Al4Te2SeS in P3m1 was studied in r2SCAN+D3(BJ)-ATM+SOC, where its heat of formation equals -0.62 eV per atom. LiCH3S3 in Pna21 was studied in MACE-MPA-0+D3(BJ) (machine-learned potential), where its heat of formation equals -0.32 eV per atom. ScCu2AlO4 in P312 was studied in SevenNet-0 (machine-learned potential), where its heat of formation equals -2.23 eV per atom. Within DFT-PBE, NbSiC2 in R3m (remark: doubtful: it includes the strain energy of another functional's geometry) is found to have a heat of formation of 0.10 eV per atom. In experiments on Sr2MgSi2O7 (P-421m), the formation enthalpy is -921.74 kcal/mol, or -3.3309 eV/atom (298 K). Sr-åkermanite (strontium magnesium disilicate) was studied in LAK (remark: doubtful: it includes the strain energy of another functional's geometry), where its heat of formation equals -3.30 eV per atom. Experimentally, HfSiO4 (hafnon (zircon structure), I41/amd) has a formation enthalpy of -2050.6 kJ/mol (298 K, drop solution calorimetry). hafnium silicate in F-43m was studied in DFT-PBE, where its heat of formation equals -3.09 eV per atom. BNbC2 in R3m was studied in DFT-r2SCAN (remark: doubtful: it includes the strain energy of another functional's geometry), where its heat of formation equals 0.48 eV per atom. Within PW91, GeSb2Se4 in I-4m2 (remark: doubtful: it includes the strain energy of another functional's geometry) is found to have a heat of formation of -0.14 eV per atom. Within SevenNet-0 (machine-learned potential), KCrAs2S7 in C2 is found to have a heat of formation of -0.38 eV per atom. Within DFT-r2SCAN, SnCSi2O8 in Imm2 is found to have a heat of formation of -1.89 eV per atom. In the lab, La2Al2O6 (R-3c) shows a formation enthalpy of -3588 kJ/mol (298 K). Within SevenNet-l3i5 (machine-learned potential), lanthanum aluminate in P63/mmc is found to have a heat of formation of -3.10 eV per atom. pyrochlore cadmium pyrotantalate was studied in DFT-PBEsol, where its heat of formation equals -2.31 eV per atom. Ta3Mo2CrN6 in P3m1 was studied in PET-OMat-S (machine-learned potential), where its heat of formation equals -0.72 eV per atom. In2AlBSb4 in Cm was studied in DFT-PBEsol, where its heat of formation equals 0.19 eV per atom. In2GaAlSe6 in P-6m2 was studied in PBE+D4, where its heat of formation equals -0.46 eV per atom. SnSiSe4 in C2 was studied in DFT-PBEsol, where its heat of formation equals -0.25 eV per atom. Within PET-OMAD-S (machine-learned potential), LiAuSb in P-43m is found to have a heat of formation of -0.20 eV per atom. Sn4CdS5 in I-4m2 was studied in DFT-PBEsol, where its heat of formation equals -0.22 eV per atom. Within MACE-MPA-0 (machine-learned potential), BaPd2P2 in I4/mmm (started as I4/mmm) is found to have a heat of formation of -0.76 eV per atom. Within DFT-PBEsol, Ga3AlN2As2 in Cmm2 is found to have a heat of formation of -0.26 eV per atom. Measurements on PtAl2 (Fm-3m) find a formation enthalpy of -0.8706 eV/atom (quoted from the de Boer and Pretorius compilations). CaF2-type platinum dialuminide was studied in DFT-PBEsol, where its heat of formation equals -0.88 eV per atom. TiMnGa2 in Cmmm was studied in SevenNet-l3i5 (machine-learned potential), where its heat of formation equals -0.37 eV per atom. AlB2N3 in P3m1 was studied in PBE+D3(BJ) (remark: doubtful), where its heat of formation equals -0.56 eV per atom. RuNbO4 in Cmmm was studied in AM05 (remark: doubtful: it includes the strain energy of another functional's geometry), where its heat of formation equals -1.96 eV per atom. Within DFT-PBEsol, CP2 in Pa-3 is found to have a heat of formation of 1.25 eV per atom. Ir2Cu in I4/mcm was studied in DFT (LDA) (remark: doubtful: it includes the strain energy of another functional's geometry), where its heat of formation equals 0.45 eV per atom. LaRu2BiO6 in R32 was studied in DFT-PBEsol, where its heat of formation equals -1.63 eV per atom. Within vdW-DF2, Ba2BiTaO6 in P4/mmm (remark: doubtful: it includes the strain energy of another functional's geometry) is found to have a heat of formation of -2.78 eV per atom. Within PET-OMAD-S (machine-learned potential), YSc4N5 in R-3m is found to have a heat of formation of -2.02 eV per atom. Within DFT-PBEsol, PtCu in P-6m2 (remark: doubtful: it includes the strain energy of another functional's geometry) is found to have a heat of formation of -0.11 eV per atom. YCo5 in P6/mmm was studied in DFT-PBEsol, where its heat of formation equals -0.08 eV per atom. Within DFT (LDA), NbMo2ReS8 in P-6m2 (remark: doubtful: it includes the strain energy of another functional's geometry) is found to have a heat of formation of -0.97 eV per atom.